monoclinic Hf3N4 in C2/m; SOGGA11; calculated smallest direct gap 1.281 eV; vs experiment: Hf3N4 (I-43d): band gap = 1.8 eV (at an unstated temperature, by x-ray absorption and emission)
monoclinic C6N6O3 in P2_1, under biaxial strain of +2.25% in the (001) plane; r²SCAN+rVV10; calculated smallest direct gap 3.065 eV
monoclinic C16H8Br2N2O2 in P2_1/c; DFT-LDA; calculated smallest direct gap 0.884 eV; vs experiment: C16H8Br2N2O2 (P21/c): optical gap = 1.7 eV (film, UV-vis absorption edge)
Li2MgSnTe4 in I-4; HSE06 hybrid DFT; calculated smallest direct gap 2.212 eV; hole mass (harmonic mean over directions) 0.457 m_e
monoclinic Hf3PtS2Se6 in P2/m, ε_[010] = -1%, uniaxial; rev-vdW-DF2 (remark: doubtful: the gap is so narrow that the bands may be crossed or inverted); calculated smallest direct gap 0.169 eV
Ba6MoWO12 in R-3, -1% biaxial strain in the (10-10) plane; HSE06 hybrid DFT; calculated smallest direct gap 4.036 eV; energy relative to the unstrained cell 1.606 meV/atom; mean in-plane stress, positive in tension -1.260 GPa
hexagonal NaGaAsH in P6_3mc; DSH; calculated smallest direct gap 2.570 eV; median energy of the optical transitions 5.382 eV
monoclinic PbAl2O4 in P2_1/m; HSE06 hybrid DFT; calculated smallest direct gap 3.985 eV